When V3O7 (Pmm2) is calculated with r2SCAN+U+rVV10 (remark: the magnetic order is undecided), the largest atomic moment is 0.41 μB, the magnetisation is 0.10 T, the size of the spin polarisation at Fermi level is 100 % and the lead of parallel spins over the best other order is 0.2 meV per magnetic atom. When GaSn2Br5 (I4/mcm) is calculated with r2SCAN+rVV10, the density is 4.99 g/cm³, the energy above competing phases is 45 meV/atom and the cohesive energy is 2.91 eV/atom. When ordered BeTe0.25Se0.75 (P-43m) (temperature: 300, grain: 20) is calculated with r2SCAN+rVV10, the lattice thermal conductivity in its best direction at 300 K by the Boltzmann equation in r2SCAN is 49.63 W/(m K), the mean lattice thermal conductivity with one isotope of each element at 300 K by the Boltzmann equation in r2SCAN is 76.91 W/(m K), the share of the heat-carrying phonons' scattering that is by four-phonon collisions at 300 K by the Boltzmann equation in r2SCAN is 5.9 %, the free path beyond which half of the heat is carried at 300 K by the Boltzmann equation in r2SCAN is 143.8 nm, the lattice thermal conductivity along a at 300 K by the Boltzmann equation in r2SCAN is 49.63 W/(m K) and the lattice thermal conductivity along b at 300 K by the Boltzmann equation in r2SCAN is 49.63 W/(m K). We ran r2SCAN on Ag (Fm-3m) and found that its product of λ and the phonons' mean square energy is 26 meV² and its logarithmic mean energy of the phonons that couple in r2SCAN, with any correction for spin-orbit coupling is 12.1 meV. When NaSr2Zr2TaN6 (C2/m) is calculated with HSE06, the calculated band gap is 1.55 eV. When Cu3Ge5P6 (I-43m) is calculated with r2SCAN+rVV10, the volume is 17.6 Å³ per atom. We ran r2SCAN+U on Mg16Ni21O40 (C2/m) and found that its volume is 9.4 Å³ per atom. We ran r2SCAN on Er2NiH6 (I4/mmm) (remark: 4f moments left out) and found that its magnetic moment is 0.00 μB per atom. We ran r2SCAN on Ta4ReSi3 (I4/mcm) and found that its magnetic moment is 0.00 μB per atom. When the (11-21) surface of Na6LiSc14As7S14 (P-3) is calculated with r2SCAN+rVV10, the surface energy is 0.86 J/m². We ran HSE06 on HgAl2SiAs4 (P-42m) and found that its calculated band gap is 0.74 eV. When HfNb2C3 (P4/nmm) is calculated with r2SCAN, the formation energy is -0.78 eV per atom. We ran r2SCAN on Li2Ge2(AsO6)(AsO4) (R3) and found that its calculated band gap is 3.06 eV. When Pd6SiSb2 (P-62m) is calculated with r2SCAN, the calculated band gap is 0.00 eV. We ran HSE06 on Pb2HfTiO6 (P2_1/c) and found that its calculated band gap is 3.48 eV. When bulk Janus 3R-MoSeS is calculated with vdW-DF-cx, the formation energy is -0.83 eV per atom. We ran r2SCAN on Mg5Al6O14 (Pmma) (temperature: 300) and found that its mean lattice thermal conductivity with one isotope of each element at 300 K by the Boltzmann equation in r2SCAN is 24.46 W/(m K), its share of the heat-carrying phonons' scattering that is by four-phonon collisions at 300 K by the Boltzmann equation in r2SCAN is 4.4 % and its free path beyond which half of the heat is carried at 300 K by the Boltzmann equation in r2SCAN is 35.9 nm. When Li2MgGa (F-43m) is calculated with r2SCAN, the density is 2.62 g/cm³, the energy above competing phases is 8 meV/atom, the cohesive energy is 2.18 eV/atom and the states at Fermi level is 0.28 per eV per atom. When the (112) surface of CaIn5Pb2 (P4/mmm) is calculated with PBEsol, the surface energy is 0.47 J/m². When Ti2TaWN4 (P-6m2) is calculated with r2SCAN (remark: the magnetic order is undecided), the magnetic moment is 0.11 μB per atom. We ran r2SCAN+rVV10 on ordered In0.5Ga0.5S (Pnma) (temperature: 300) and found that its lattice thermal conductivity along c at 300 K by the Boltzmann equation in r2SCAN is 4.95 W/(m K). When the (211) surface of Sc3MgC (Pm-3m) is calculated with r2SCAN, the surface energy is 1.62 J/m². When BeInAlSiAs4 (I-4) is calculated with HSE06, the calculated least direct gap is 1.72 eV. When Ni3O4 (Cmmm) (temperature: 300) is calculated with r2SCAN+U, the share of the heat-carrying phonons' scattering that is by four-phonon collisions at 300 K by the Boltzmann equation in r2SCAN+U is 3.6 % and the free path beyond which half of the heat is carried at 300 K by the Boltzmann equation in r2SCAN+U is 60.8 nm. We ran r2SCAN on Ti3Ge (Cmcm) and found that its density is 5.60 g/cm³, its energy above competing phases is 47 meV/atom, its cohesive energy is 4.94 eV/atom and its states at Fermi level is 0.48 per eV per atom. We ran r2SCAN on La2LuV3O12 (C2/c) and found that its bulk modulus is 142 GPa. In experiments on Bi2Ti4O11 (C2/c), the density is 6.1 g/cm³ (single crystal, pycnometric). When Bi2Ti4O11 (C2/c) is calculated with r2SCAN+U, the density is 6.21 g/cm³ and the energy above competing phases is -4 meV/atom. We ran PBEsol on PtTe (R-3m) and found that its phonon-limited resistivity at 300 K along the best direction is 10.35 μΩ cm, its ratio of the highest to the lowest resistivity by direction is 1.92, its phonon-limited resistivity at 77 K by Ziman's formula is 2.50 μΩ cm, its rise of the phonon-limited resistivity with temperature at 300 K is 0.346 % per K, its Drude lifetime of the electrons at 300 K is 9.9 fs and its plasma energy in PBEsol is 6.34 eV. When Cs5Ta2Nb3O10F10 (Pc) is calculated with r2SCAN, the density is 5.42 g/cm³, the energy above competing phases is 15 meV/atom and the cohesive energy is 5.69 eV/atom. When BaC6F (P6_3/mmc) is calculated with r2SCAN, the formation energy is -0.84 eV per atom. We ran anisotropic Eliashberg theory in PBEsol on Hf4NbN5 (I4/m) and found that its superconducting temperature by anisotropic Eliashberg theory is 6.7 K. In the lab, Y2O3 (Ia-3) shows a volume of 14.87 Å³/atom (diffraction). When Y2O3 (R-3c) is calculated with r2SCAN, the volume is 14.6 Å³ per atom.